Computed values

[PET-MAD-S 1.6 (machine-learned potential)] Zr₂As₃NS₁₂ (Pm, monoclinic): volume = 25.2 A^3/atom
[PBEsol] Ga₂ScAlO₆ (P1, triclinic): volume = 10.8 A^3/atom
[PET-MAD-S 1.6 (machine-learned potential)] GeSi₃ (P3m1, trigonal): volume = 20.8 A^3/atom
[PBEsol] 19H-SiC, (11-20) biaxial strain, ε = +1.5%: volume = 10.6 A^3/atom [observed: unstrained SiC (P3m1): volume = 10.34 Å³/atom (diffraction)]
[PBEsol] LiTaO₃ (R-3c, rhombohedral), under an applied pressure of 4 GPa: volume = 10.3 A^3/atom [observed: LiTaO3 (R3c) at ambient pressure: volume = 10.56 Å³/atom (diffraction)]
[PBE] HfMo2N3 (P-3m1): volume = 10.7 A^3/atom
[GFN1-xTB (tight binding)] SnSi5Ge6 (Pmm2), -0.5% uniaxial strain along [100]: volume = 23.7 A^3/atom
[PET-OMAD-S (machine-learned potential)] Hf₂ZrNb₂N₅ (Immm, orthorhombic), (001) biaxial strain, ε = +2.25%: volume = 11.4 A^3/atom
[MACE-MPA-0 (machine-learned potential)] CsCl-type ZrPd: volume = 19.0 A^3/atom
[PBEsol] beta-FeB (Pnma): volume = 8.0 A^3/atom [observed: volume = 8.23 Å³/atom (300 K, diffraction)]
[PBEsol] NbWO4 (Cmmm), at 6 GPa: volume = 11.1 A^3/atom
[r2SCAN] Cu2ZnSnS4 (I-4), -2.4% biaxial strain in the (001) plane: volume = 19.4 A^3/atom [observed: unstrained Cu2ZnSnS4 (I-4): volume = 20.02 Å³/atom (293 K, diffraction)]
[rigid-ion Morse (force field)] Ba₂TiSnO₆ (Fm-3m, cubic): volume = 13.4 A^3/atom
[rVV10] Hf₂SeTe₃ (P3m1, trigonal): volume = 30.1 A^3/atom
[PET-OMAD-S (machine-learned potential)] Sr₂ZnS₃ (Pnma, orthorhombic), (001) biaxial strain, ε = +2.4%: volume = 23.5 A^3/atom
[SevenNet-l3i5 (machine-learned potential)] NaLiTa2O6 (R32): volume = 11.6 A^3/atom
[r2SCAN] Hf₃TaTi₂N₆ (C2/m, monoclinic), (001) biaxial strain, ε = -3%: volume = 10.4 A^3/atom
[PBE] Na2LiAsO4 (P-6m2): volume = 12.1 A^3/atom
[PET-OMat-S (machine-learned potential)] Ti₃Co₃SiGe₂ (P-62m, hexagonal): volume = 13.5 A^3/atom
[PBE+U] LiGd₂Si₃ (P6/mmm, hexagonal): volume = 19.7 A^3/atom
[PET-MAD-S 1.6 (machine-learned potential)] TaNb₄N₅ (Cm, monoclinic), [001] axis strained uniaxially by -3%: volume = 10.7 A^3/atom
[GFN1-xTB (tight binding)] 2H-WSSe: volume = 17.8 A^3/atom
[LDA] Cd₂Si₂P₃I₃ (Cm, monoclinic): volume = 23.8 A^3/atom
[LDA] ZrPtSe₄ (P2/m, monoclinic), [100] axis strained uniaxially by +3%: volume = 21.9 A^3/atom